Crystal	Symmetry	Case	observed	Theory	Remark	Calculated band-gap energy [eV]
orthorhombic In2GaTe2Se	Immm, orthorhombic	under an applied pressure of 3 GPa	-	PBEsol	-	0.00
BaCaF4	R-3m	+1.5% biaxial strain in the (11-20) plane, other dimensions held	-	PBEsol	-	6.31
YSi2VO8	I-4m2	-	-	LDA	-	0.89
monoclinic chromium(II,III) fluoride	C2/c, monoclinic	-	-	revPBE	-	0.24
orthorhombic Hg2MgSTe2	Imm2, orthorhombic	-	-	TASK	-	0.86
Zn2SeTe	Pm	-0.75% biaxial strain in the (001) plane	unstrained ZnSe0.5Te0.5 (alloy, F-43m): band gap 2.12 eV	HSE06@PBE	-	1.89
B1 yttrium mononitride	-	(001)-plane biaxial strain: +1.6%	unstrained YN (Fm-3m): band gap 1.5 eV	LDA	doubtful: the gap is so narrow that the bands may be crossed or inverted	0.03
orthorhombic ordered NbW0.5Mo0.5	Pmm2, orthorhombic	under an applied pressure of 12 GPa	-	PBE	-	0.00
orthorhombic TiWO5	Pmn2_1, orthorhombic	under an applied pressure of 5 GPa	-	r2SCAN+SOC	-	1.26
2H-CuScO2	P63/mmc	-3% biaxial strain in the (0001) plane	unstrained CuScO2 (phase not stated): optical gap 3.3 eV	GW (G0W0@PBE)	-	3.39
Li3PO4	Pnma	-2% biaxial strain in the (001) plane	unstrained Li3PO4 (Pnma): optical gap 8.16 eV (single crystal, 293 K, optical absorption edge at K = 100 cm-1)	HSE06@PBE	-	7.90
cubic ZnFe2Se4	Fd-3m, cubic	-	-	PBEsol	not the ground state	0.00
monoclinic LaScHf2O7	C2/c, monoclinic	C2 ordering, 33% unlike pairs	-	HSE06	-	5.77
rhombohedral ordered Sc0.6In0.4N	R-3m, rhombohedral	(0001)-plane biaxial strain: +1.5%	-	HSE06	-	2.40
monoclinic InGaAl4N6	Cm, monoclinic	-	-	LAK	-	3.35
antiperovskite Cu3PdN	-	(110)-plane biaxial strain: +1.5%	-	WC	-	0.00
YSc2In2N5	P-1	-	-	LDA	-	1.36
trigonal ordered W0.5Mo0.5STe	P3m1, trigonal	-	-	SCAN	-	0.00
cubic ordered Al0.25In0.75P	P-43m, cubic	under uniaxial strain of +1% in the [110] direction	Al0.25In0.75P (alloy, P63mc): band gap 2.05 eV (nanostructure, 300 K, cathodoluminescence)	GW (G0W0@PBEsol)	-	1.74
C54 titanium disilicide	Fddd, orthorhombic	uniaxial [001] strain of +3%, laterally clamped	unstrained TiSi2 (face-centred orthorhombic, Fddd): band gap 0 eV (a metal, no gap)	MS2	-	0.00
orthorhombic chromium sulfur bromide	Pmmn, orthorhombic	FM spin arrangement	CrSBr (Pmmn): band gap 1.5 eV (single crystal, direct, approximate value)	PBE0	-	2.50
tetragonal LiAgGa2S4	I-42m, tetragonal	-	-	HSE06@PBE	-	2.60
AgAlO2	P63/mmc	+1.5% biaxial strain in the (0001) plane	unstrained AgAlO2 (Pna21): band gap 2.95 eV (powder)	PBEsol	-	1.58
orthorhombic ordered AlP0.2As0.6Sb0.2	Imm2, orthorhombic	(001)-plane biaxial strain: -1.2%	-	PBEsol	-	0.91